crystal & space group & system & functional & remark & result & lab value \\
\hline
TiWN & P3m1 & - & DFT (r2SCAN) & - & ΔH$_{f}$ -0.85 eV atom⁻¹ & - \\
rocksalt KCl & Fm$\bar{3}$m, #225 & - & DFT (PBEsol) & - & arithmetic mean of the Voigt and Reuss shear moduli 10.01 GPa; modulus of elasticity (Hill average) 25.48 GPa; elastic modulus C$_{11}$ 43.69 GPa; elastic modulus C$_{12}$ 6.14 GPa; elastic modulus C$_{44}$ 6.39 GPa; maximum zone-centre vibrational frequency of the computational cell 149.1 cm-1 & shear modulus 9.44 GPa, Young's modulus 24 GPa (single crystal, 298 K, forged), C11 40.69 GPa (NaCl type, single crystal, 298 K, adiabatic), C12 6.9 GPa (295 K), C44 6.3 GPa (300 K) \\
rhombohedral Ni$_{3}$Se$_{2}$ & R32, #155 & - & DFT (PBEsol) & without LO-TO splitting & maximum zone-center phonon frequency (no LO-TO splitting) 285 cm-1 & - \\
B2AlAs3 & I-4m2 & - & rSCAN & - & mean atomic volume 16.5 A^3/atom & - \\
zincblende ZnSe & - & biaxially strained by +2% in the (001) plane & AM05 & - & strain energy E$_{s}$ 3.841 meV/atom; average in-plane stress (σ$_{xx}$ + σ$_{yy}$)/2 (tensile > 0) 1.290 GPa & - \\
cubic RhNaRb2F6 & Fm-3m & - & hybrid DFT (HSE06) & - & calculated energy band gap 4.48 eV & - \\
InBP$_{2}$ & R$\bar{3}$m, #166 & - & MACE-MPA-0 (machine-learned potential) & - & elastic modulus C$_{44}$ 11.15 GPa; Voigt-Reuss-Hill Poisson ratio ν$_{VRH}$ 0.409; polycrystalline longitudinal sound velocity 4.257 km/s; aggregate shear-wave velocity V$_{S}$ 1.671 km/s; θ$_{D}$^el 220.0 K & - \\
Ta & Im-3m & +1.5% biaxial strain in the (001) plane, other dimensions held & optB88-vdW & - & calculated energy band gap 0.00 eV & unstrained Ta (Im-3m): band gap 0 eV (a metal, no gap) \\
ordered Ba$_{1.5}$Sr$_{0.5}$NBr & Pm, #6 & - & DFT (PBEsol) & - & mean atomic volume 27.1 A^3/atom & - \\
Li$_{2}$AgAl & F$\bar{4}$3m, #216 & - & DFT (PBEsol) & - & mean atomic volume 15.0 A^3/atom & volume 16.00 Å³/atom (diffraction) \\
Ga$_{2}$AlP$_{2}$N & I$\bar{4}$m2, #119 & - & DFT (PBEsol) & - & aggregate shear-wave velocity V$_{S}$ 3.773 km/s; θ$_{D}$^el 486.7 K & - \\
NaNCO & R3m, #160 & biaxially strained by +1.5% in the (0001) plane & DFT (r2SCAN) & - & mean atomic volume 14.1 A^3/atom & unstrained NaNCO (R3m): volume 13.93 Å³/atom (diffraction) \\
fluorite-type PtGa$_{2}$ & - & - & PBE+SOC & - & N(E) within ~0.2 eV of E$_{F}$ 0.383 states/eV per atom; ⟨v$_{F}$⟩ 10.11 10⁵ m/s & - \\
half-Heusler TiNiSn & F$\bar{4}$3m, #216 & - & DFT (r2SCAN) & - & calculated smallest valence-to-conduction band gap at the same k-point 1.344 eV & - \\
L12 TiIr$_{3}$ & - & - & vdW-DF2 & - & mean atomic volume 15.7 A^3/atom & volume 14.21 Å³/atom (diffraction) \\
TlMgBi & P4/nmm, #129 & fixed KMgBi cell & DFT (PBEsol) & - & calculated energy band gap 0.00 eV & - \\
ZrPtGe & F$\bar{4}$3m, #216 & biaxially strained by -1% in the (111) plane & MACE-MPA-0 (machine-learned potential) & - & strain energy E$_{s}$ 3.452 meV/atom; average in-plane stress (σ$_{xx}$ + σ$_{yy}$)/2 (tensile > 0) -2.814 GPa & - \\
ordered Ti$_{0.5}$Hf$_{0.5}$C & I4$_{1}$/amd, #141 & fixed TiTaC$_{2}$ cell & DFT (r2SCAN) & - & N(E) within ~0.2 eV of E$_{F}$ 0.122 states/eV per atom & - \\
ordered Cd$_{0.5}$Zn$_{0.5}$S & P$\bar{4}$m2, #115 & biaxially strained by +2.4% in the (001) plane & Stillinger-Weber (force field) & without LO-TO splitting & maximum zone-center phonon frequency (no LO-TO splitting) 436 cm-1 & - \\
BaPb$_{2}$As$_{2}$ & P$\bar{3}$m1, #164 & - & DFT (PBE) & - & B$_{0}$ 33 GPa & - \\
CdAs2 & I4122 & -1.6% biaxial strain in the (001) plane & RPBE & - & mean atomic volume 26.9 A^3/atom & - \\
B2 YAu & - & - & optB88-vdW & without LO-TO splitting & maximum zone-center phonon frequency (no LO-TO splitting) 100 cm-1 & - \\
cubic CaF$_{2}$ & - & at 4 GPa & hybrid DFT (HSE06) & - & calculated smallest valence-to-conduction band gap at the same k-point 10.04 eV & CaF2 (Fm-3m) at ambient pressure: smallest direct gap 12.1 eV (far-UV reflectance) \\
WMoB & P3m1, #156 & - & DFT (PBEsol) & - & orientation-averaged ρλ product 10.16 10⁻¹⁶ Ω m²; bulk resistivity × MFP, basal plane 12.25 10⁻¹⁶ Ω m²; ρ$_{0}$ × λ (∥ c) 7.579 10⁻¹⁶ Ω m²; Voigt-Reuss-Hill Poisson ratio ν$_{VRH}$ 0.258; polycrystalline longitudinal sound velocity 6.330 km/s; aggregate shear-wave velocity V$_{S}$ 3.614 km/s & - \\